A (1 1 0)-oriented surface of ZnAuPdSc [F4̄3m] (slab thickness = 6.8 Å) was studied in r²SCAN+D3(BJ), where its surface energy equals 1.56 J/m².
The (010) surface of SrCu2In5 [C2/m] (7.8 Å film) was studied in HSE12, where its density of states within about 0.2 eV of the Fermi level equals 0.383 states/eV per atom.
Within r²SCAN+SOC, a (1 1 0)-oriented surface of Ru₃Sc₄Si [P4/mmm] (slab thickness = 4.6 Å) (remark: doubtful: it includes the strain energy of another functional's geometry) is found to have a surface energy of 1.84 J/m².
Within r²SCAN, W substituting for V in Ta5VCN5 [P3m1] (1 in 4) is found to have a lattice constant a of 2.932 Å, a lattice constant c of 17.08 Å, a mean distance from the doped site to its 6 nearest neighbours of 2.147 Å and a change in volume per atom of 0.481 %.
A (0 0 1)-oriented surface of PbSr₂ [Pnma] (slab thickness = 10.1 Å) was studied in GGA-PBEsol, where its electron affinity equals 2.53 eV.
Within GFN1-xTB (tight binding), GaAl₂In₃P₆ [Cm] is found to have a longitudinal speed of sound in a polycrystal of 5.433 km/s, a transverse speed of sound in a polycrystal of 2.856 km/s and an elastic Debye temperature of 330.7 K.
In₂Ag₂Au₃ [C2/m] was studied in BEEF-vdW, where its calculated band gap equals 0.00 eV.
Ru_{Ta} in monoclinic TaBiBa₂O₆ (1 of 4 replaced) was studied in r²SCAN, where its net spin moment of the cell equals 3 μB.
Within OFR2, V_{N}× in Ti₆N₂O [P3̄1m] (27-atom supercell) is found to have a density of states within about 0.4 eV of the Fermi level of 0.692 states/eV per atom.
Within HSE, AgInTe2 [I-42d] is found to have a calculated widest gap near the Fermi level of 1.013 eV and a calculated gap between filled and empty levels of 1.013 eV. In the lab, it shows a band gap of 0.93 eV.
A nanosheet of ordered Hf₀.₂₅Zr₀.₇₅Se₂ [R3̄m] (2 layers thick) was studied in HISS+SOC, where its ionization energy equals 6.28 eV.
A (101̄0)-oriented surface of SnY₂N [P6₃/mmc] (slab thickness = 15.1 Å) was studied in r²SCAN+SOC (remark: doubtful: it includes the strain energy of another functional's geometry), where its surface energy equals 1.50 J/m².
Within r²SCAN+D3(BJ)+SOC, a (0 0 1)-oriented surface of InSc₂N₃ [Pmmn] (slab thickness = 9.6 Å) is found to have an electron affinity of 4.51 eV.
A (101̄0)-oriented surface of RhKTe₂ [P3̄m1] (slab thickness = 14.1 Å) was studied in r²SCAN+D3(BJ), where its surface energy equals 0.59 J/m².
B1 lead sulfide was studied in LAK, where its calculated widest gap near the Fermi level equals 1.090 eV and its calculated gap between filled and empty levels equals 1.090 eV. Experiment gives PbS (Fm-3m) a band gap of 0.4 eV (298 K).
Ga_{Al}× (next to 4 Ag, 7 Al and 1 Ga) in Al₆GaAg₂ [C2/m] (vs. pure elements, 27 atoms/cell) was studied in SevenNet-0 (machine-learned potential), where its formation energy equals 0.05 eV.
Within HSE, a (0001)-oriented surface of Pd₂IrMg₆ [P3̄m1] (slab thickness = 8.5 Å) (remark: doubtful) is found to have a density of states within about 0.2 eV of the Fermi level of 0.361 states/eV per atom.
AlTi₅ [Cmmm] was studied in r²SCAN+D3(BJ), where its formation energy equals -0.17 eV per atom.
Ir₄Ti₄SiGe₃ [Pm] was studied in HSE, where its calculated band gap equals 0.00 eV.
Within DFT-LDA, a (0 1 0)-oriented surface of BiSc₃S₆ [P2₁/m] (slab thickness = 7.5 Å) is found to have an electron affinity of 4.38 eV.
Within HSE, a (1 0 0)-oriented surface of ordered Mg₀.₅Zn₀.₅O [Pna2₁] (slab thickness = 14.1 Å) is found to have a calculated band gap of 3.58 eV. Measurements on Mg0.5Zn0.5O (alloy, P63mc) find a band gap of 4.5 eV (film).
A (0001) film of Cr3N2 (about 7 Å thick, with C for the outermost N) was studied in PBEsol+DMFT, where its largest lasting moment of a d shell in the paramagnet equals 0.554 μB, its largest instantaneous moment of a d shell equals 2.036 μB and its mass enhancement of the quasiparticles equals 1.548.
A (1 0 0)-oriented surface of CoZrBC [P4/nmm] (slab thickness = 6.7 Å) was studied in r²SCAN, where its work function equals 4.33 eV.
Within r²SCAN-L, Na substituting for Sr in SrAg5 [F-43m] (1 in 4) is found to have a density of states within about 0.4 eV of the Fermi level of 0.343 states/eV per atom.